Simulation summary

When Al$_{2}$SnTe (I$\bar{4}$2d) is calculated with AFQMC, the cohesive energy (E$_{coh}$) is 3.418 eV/atom. When HfRhPtMg (I$\bar{4}$m2) is calculated with r²SCAN (remark: doubtful), the intraband plasma energy for polarisation parallel to the basal plane is 2.697 eV, the Drude ħω_p (c-axis component) is 7.833 eV and the bulk resistivity × MFP, basal plane is 42.56 10⁻¹⁶ Ω m². When Ag$_{2}$ZrP$_{2}$ (P$\bar{3}$m1) is calculated with r²SCAN, the DOS within ~0.2 eV of E$_{F}$ is 0.084 states/eV per atom. When TiV$_{5}$C$_{3}$ (R3) is calculated with SevenNet-0 (machine-learned potential) (remark: doubtful: the cell is unstable against strain in DFT), the elastic tensor component C$_{44}$ is 58.03 GPa, the Poisson's ratio (Hill) is 0.324, the longitudinal sound speed in the polycrystalline material is 6.800 km s⁻¹, the shear sound speed (polycrystalline) is 3.470 km s⁻¹ and the Debye temperature derived from elastic moduli is 515.1 K. We ran PET-OMAD-S (machine-learned potential) on K$_{5}$AuI$_{4}$ (C2/m) and found that its mean atomic volume is 41.7 Å³/atom. We ran HSE on SrAuSi$_{2}$P$_{3}$ (P2$_{1}$/m) and found that its Γ-point frequency of the computational cell's topmost phonon branch is 526.0 cm-1. When Ti3Co2Ir3 (P-62m) is calculated with r²SCAN+rVV10 (remark: doubtful), the DOS within ~0.2 eV of E$_{F}$ is 0.825 states/eV per atom. When Sc$_{2}$InYN$_{4}$ (Cmmm) is calculated with sX-LDA, the computed band gap E$_{g}$ is 1.59 eV. When Pd3CuAg2O6 (P2/m) is calculated with HSE (remark: without LO-TO splitting), the highest optical phonon frequency at Γ is 627 cm-1. We ran GGA-PBEsol on BaLaSn$_{2}$O$_{6}$ (Fm$\bar{3}$m) (on the lattice of BaLaAl2O6) (remark: doubtful: the average over energy may be far from the value at the Fermi level itself, and can even change the other way) and found that its DOS within ~0.2 eV of E$_{F}$ is 0.602 states/eV per atom. We ran DFT-LDA on wurtzite indium monoantimonide (P6$_{3}$mc) and found that its mean atomic volume is 33.2 Å³/atom. In experiments on InSb (F-43m), the volume is 34.12 Å³/atom (diffraction). When rhombohedral lanthanum iron oxide (R$\bar{3}$c) is calculated with sX-LDA, the largest single-site spin moment (m$_{max}$) is 4.512 μB. Experimentally, LaFeO3 (orthorhombic perovskite, Pnma) has an ordered moment of 4.4 μB (for Fe, neutron diffraction). We ran GW (G0W0 from r²SCAN) on CaInBr$_{3}$ (Cmcm) and found that its computed E$_{g}$ (direct) is 5.112 eV. We ran TASK on RbIrS$_{2}$ (R3m) and found that its hole effective mass m$_{h}$* harmonically averaged over directions is 0.955 mₑ. We ran HSE on AgNi$_{4}$Sn (F$\bar{4}$3m) (on the lattice of AgCu4Sn) (remark: without LO-TO splitting) and found that its highest optical phonon frequency at Γ is 268 cm-1. We ran MN15 on Na2HgSe2 (I4/mmm) and found that its computed E$_{g}$ (direct) is 3.625 eV.